Calculated properties

formula & symmetry & method & K$_0$ [GPa] & experimental value \\
\hline
BaCdSe$_2$ & Pnma & r2SCAN+rVV10 & 41 & - \\
Ba2CrRuO6 & P-6m2 & r2SCAN meta-GGA & 120 & - \\
Co$_6$Pt$_2$C & Fm-3m & r2SCAN meta-GGA & 229 & - \\
NiAs-type FeSb & P63/mmc & r2SCAN meta-GGA & 72 & - \\
Bi$_3$WO$_7$ & P1 & r2SCAN+U & 100 & - \\
NaMn$_2$O$_3$ & P-31m & r2SCAN+U & 106 & - \\
PbZrS$_3$ & Pnma & r2SCAN meta-GGA & 32 & - \\
orthorhombic lanthanum yttrium oxide & - & r2SCAN meta-GGA & 144 & - \\
cobalt(II) oxide & Ama2 & r2SCAN+U & 185 & CoO (cubic, Fm-3m): bulk modulus 185 GPa (polycrystal, 293 K) \\
CsBiMnCl6 & P312 & r2SCAN+U+rVV10 & 17 & - \\
(H3O)Fe(AsF6)2F & Pnma & r2SCAN+U+rVV10 & 23 & - \\
Fe$_2$Ni & I4/mmm & DFT (PBEsol) & 203 & Fe2Ni (alloy, Fm-3m): bulk modulus 101.6 GPa (298 K, adiabatic) \\
TlInSiF$_6$ & Fm-3m & r2SCAN+rVV10 & 28 & - \\
Ba$_4$Zn$_3$Fe$_2$Si$_3$O$_{16}$ & P1 & r2SCAN meta-GGA & 83 & - \\
Nb4Tc2O15 & C2/c & r2SCAN meta-GGA & 138 & - \\
NiTcO3 & R-3 & r2SCAN+U & 190 & - \\
V2SF4 & P4/nmm & r2SCAN meta-GGA & 26 & - \\
SrGe2VO6 & C2/c & r2SCAN+U & 108 & - \\
NiIrSn & P6$_3$/mmc & r2SCAN meta-GGA & 215 & - \\
AcPdO$_3$ & Pnma & r2SCAN meta-GGA & 157 & - \\
CaMgCu4 & F-43m & r2SCAN meta-GGA & 86 & - \\
Pd$_3$Te$_2$ & P2$_1$/m & r2SCAN meta-GGA & 55 & - \\
Ta2Fe3Co & P63/mmc & r2SCAN meta-GGA & 188 & - \\
Li$_2$CoPt$_6$Ga$_3$ & I4/mmm & r2SCAN meta-GGA & 179 & - \\
Cu$_4$In$_3$AlSe$_8$ & P1 & r2SCAN meta-GGA & 64 & - \\
In$_2$TeS$_4$ & I4/m & r2SCAN+rVV10 & 27 & - \\
Mn$_8$CuAl$_3$B$_8$ & P2/m & r2SCAN meta-GGA & 148 & - \\
Ba$_2$FeNi$_2$N$_2$ & Cmce & r2SCAN meta-GGA & 75 & - \\
YAlCO & P6$_3$mc & r2SCAN meta-GGA & 163 & - \\
V$_6$SbP & Pmna & r2SCAN meta-GGA & 202 & - \\
HfCuSi & Pnma & r2SCAN meta-GGA & 165 & - \\
lithium fluoride & P6$_3$/mmc & r2SCAN meta-GGA & 77 & LiF (Fm-3m): bulk modulus 70 GPa (isothermal, extrapolated to 0 K) \\